Q: What does DFT-PBEsol give for GaAs (space group P42/mnm)?
A: The volume is 23.9 Å³/atom.
As measured, GaAs (F-43m) has a volume of 22.59 Å³/atom (diffraction).

Task: estimate the DFT-PBEsol result for AgAu5Sn4Sb4 (space group P-1).
Answer: volume 23.8 Å³/atom

Task: estimate the SevenNet-0 (machine-learned potential) result for hexagonal close-packed Pd.
Answer: volume 15.5 Å³/atom
Experiment gives Pd (Fm-3m) a volume of 14.75 Å³/atom (diffraction).

Task: estimate the DFT-PBEsol result for TiMo2W3PtAl (space group P1).
Answer: volume 15.3 Å³/atom

Task: estimate the rVV10 result for BiSb2GaTe6 (space group P1).
Answer: volume 34.3 Å³/atom

Q: What does DFT-PBEsol give for TiMo2Al2 (space group P4/mbm)?
A: The volume is 15.2 Å³/atom.

Q: What does rev-vdW-DF2 give for AgSeSTaO7 (space group Ama2)?
A: The volume is 13.9 Å³/atom.

Task: estimate the DFT-PBEsol result for HfZrTi6Mn4 (space group I4/mmm).
Answer: volume 14.8 Å³/atom